optB86b-vdW run on La2Bi2In2O (I4/mmm, no. 139) finished: volume = 28.9 Å³/atom
PET-OMat-S (machine-learned potential) run on In2VCl5Br (I4mm, no. 107) finished: volume = 29.2 Å³/atom
optPBE-vdW run on Ca2LaPt2PdCd3 (Amm2, no. 38) finished: volume = 23.4 Å³/atom
HSE run on Mg2CdS2Te (Cmc21), +4.5% biaxial strain in the (001) plane finished: volume = 27.8 Å³/atom
r²SCAN+rVV10 run on W2V2STe7 (P3m1, no. 156), +1% biaxial strain in the (0001) plane finished: volume = 25.2 Å³/atom
GGA-PBEsol run on RuPt2Ni2Ga5 (P4mm, no. 99), at 4 GPa finished: volume = 13.0 Å³/atom
HISS run on FePt2Mn (Pmmm, no. 47) (remark: not the ground state; doubtful: the cell isn't fully relaxed) finished: volume = 15.0 Å³/atom
HSE run on NaLi2AcP2 (P-3m1), +0.8% uniaxial strain along [0001] finished: volume = 20.2 Å³/atom
MS0 run on PbGe3C2 (P3m1, no. 156), -0.75% biaxial strain in the (11-20) plane finished: volume = 17.5 Å³/atom
GGA-PBEsol run on Mo2S3 (P21/m, no. 11) finished: volume = 15.9 Å³/atom [observed: volume = 16.48 Å³/atom (diffraction)]
vdW-DF-cx run on PbP (P-3m1) finished: volume = 24.1 Å³/atom
PET-OMAD-S (machine-learned potential) run on YZn2Tl (Cmcm, no. 63) finished: volume = 20.0 Å³/atom
r²SCAN run on NaClF6 (R-3, no. 148) finished: volume = 12.2 Å³/atom
GGA-PBEsol run on K2AgAuSe2 (C2/m, no. 12) finished: volume = 28.7 Å³/atom
mBEEF run on ordered Sn0.5Ge0.5Se (R-3m, no. 166) finished: volume = 24.5 Å³/atom
PET-OMat-S (machine-learned potential) run on In2B2NAs3 (Amm2, no. 38), at 6 GPa finished: volume = 16.7 Å³/atom